## tetragonal Ru2PtNi (P4/mmm)
r²SCAN results
DOS within ~0.2 eV of EF: 1.556 states/eV per atom
mean Fermi speed: 3.158 10⁵ m/s

## WTeO6 (Pmma)
rev-vdW-DF2 results
theoretical bandgap: 0.00 eV

## YTiO3 (Pm-3m)
PBEsol+U results
DOS within ~0.2 eV of EF: 0.393 states/eV per atom

## monoclinic ScGaAl2N4 (Pm)
r²SCAN results
theoretical bandgap: 3.35 eV

## AlB2-type scandium diboride (P6/mmm), -1.5% axial strain in the [1-100] direction
PBE results
frequency of the lowest Γ-point optical mode (negative values denote imaginary frequencies): 414.0 cm-1

## tetragonal ordered Sn0.5Ge0.5N (I-42d), P = 6 GPa
PBE results
remark: doubtful: the gap is so narrow that the bands may be crossed or inverted
theoretical bandgap: 0.06 eV

## tetragonal bismuth oxytelluride (Bi2O2Te) (I4/mmm)
vdW-DF-cx results
remark: doubtful: it includes the strain energy of another functional's geometry
E_form: -1.04 eV atom⁻¹

## In2O3 (Pbcn), -3.6% uniaxial strain along [001]
PBEsol results
distance from In to its farthest first-shell neighbor: 2.329 Å
mean ε_trans: 1.206 %

## tetragonal barium tin tetrafluoride, +1% axial strain in the [110] direction
PBE+D3(BJ) results
total energy per atom referenced to zero strain: 0.191 meV/atom
uniaxial stress σ (positive in tension): 0.368 GPa

## HfZrSi2O8 (Cmm2)
PBE results
directionally averaged hole effective mass (harmonic mean): 2.311 m₀

## tetragonal NiAg3 (P4/mmm), -1% axial strain in the [110] direction
EAM (force field) results
total energy per atom referenced to zero strain: 0.298 meV/atom
uniaxial stress σ (positive in tension): -0.591 GPa

## rock-salt HfC (Fm-3m)
PBEsol results
density: 12.96 g/cm³
mean nearest-neighbor separation: 2.303 Å
unit-cell parameter a: 4.605 Å
average Hf-site bond length (6 nearest neighbors): 2.303 Å
experiment: density 12.76 g/cm³ (cubic, theoretical (fully dense)), a = 4.641 Å

## trigonal WSSe (P-3m1), -1.2% (0001) biaxial strain
GFN1-xTB (tight binding) results
mean atomic volume: 17.6 Å^3/atom

## Ti3NbO8 (P-4m2)
WC results
DOS within ~0.4 eV of EF: 0.392 states/eV per atom
spin polarization near EF: 47.07 %
maximum site-projected spin moment: 0.172 μ_B

## cubic Mo4GaSe8 (F-43m)
PBEsol results
total magnetic moment per atom: 0.06 μ_B/atom

## trigonal CdPbAsCl (P3m1), P = 4.5 GPa
r²SCAN results
theoretical bandgap: 0.00 eV

## CuCd4P3 (P-6m2), at 1 GPa
PBEsol results
unit-cell parameter a: 4.579 Å
length of lattice vector c: 8.546 Å
density: 6.486 g/cm³
mean nearest-neighbor separation: 2.590 Å
average P-site bond length (8 nearest neighbors): 2.727 Å

## L10 CoNi (P4/mmm)
LDA results
total magnetic moment per atom: 1.12 μ_B/atom
experiment: CoNi (alloy, Fm-3m): saturation moment per atom 1.235 μB (magnetic induction)

## GeHf2O6 (C222)
PBE results
frequency of the lowest Γ-point optical mode (negative values denote imaginary frequencies): -28.86 cm-1
orientationally averaged electronic relative permittivity εr,∞: 2.631
long-wavelength refractive index n∞ averaged over polarisation directions: 1.622

## trigonal NbWCN (P3m1)
PW91 results
theoretical bandgap: 0.00 eV

## wurtzite ZnO (P63mc), -1.5% biaxial strain in the (0001) plane
rigid-ion Morse (force field) results
mean atomic volume: 11.5 Å^3/atom
experiment: unstrained ZnO (P63mc): volume 11.80 Å³/atom (diffraction)

## MgNb2O6 (P42/mnm), -0.5% biaxial strain in the (001) plane
PBEsol results
directionally averaged hole effective mass (harmonic mean): 1.866 m₀
total energy per atom referenced to zero strain: 0.677 meV/atom
average of the two in-plane principal stresses (tension taken as positive): -1.563 GPa

## ZnCr2O4 (Fd-3m), spins alternating (001) planes
PBEsol results
unit-cell parameter a: 8.266 Å
density: 5.489 g/cm³
mean nearest-neighbor separation: 1.958 Å
experiment: ZnCr2O4 (cubic spinel, Fd-3m): density 5.3 g/cm³ (specific gravity); ZnCr2O4 (spinel, Fd-3m): a = 8.327 Å (X-ray diffraction)

## orthorhombic Eu3La3Ga2O10 (Fmm2)
r²SCAN results
total magnetic moment per atom: 1.22 μ_B/atom

## trigonal Zn6O4SeS (P-3m1)
SevenNet-0 (machine-learned potential) results
remark: without LO-TO splitting
ω_max(Γ): 431 cm-1

## Ge4SSe2Te (Pm)
rev-vdW-DF2 results
theoretical bandgap: 0.65 eV

## Li2ZnTiH8 (P-1), at 5 GPa
PBE results
theoretical smallest direct gap: 1.227 eV

## orthorhombic TiIr2NbO8 (Imm2)
LDA results
mean atomic volume: 10.6 Å^3/atom

## cubic cadmium dichloride (CdCl2) (Fm-3m)
PET-MAD-S 1.6+D3(BJ) (machine-learned potential) results
mean atomic volume: 22.7 Å^3/atom
experiment: CdCl2 (R-3m): volume 24.94 Å³/atom (diffraction)

## Chevrel-phase BaMo6S8, -1% (0001) biaxial strain
r²SCAN results
mean atomic volume: 19.7 Å^3/atom
experiment: unstrained BaMo6S8 (R-3): volume 19.54 Å³/atom (177 K, diffraction)

## ZrTe2 (P-3m1), +2% biaxial strain in the (0001) plane
LDA results
mean atomic volume: 29.0 Å^3/atom

## IrPt3Si4 (Pm), +1.5% shear strain between [001] and [010]
PBEsol results
DOS within ~0.2 eV of EF: 0.245 states/eV per atom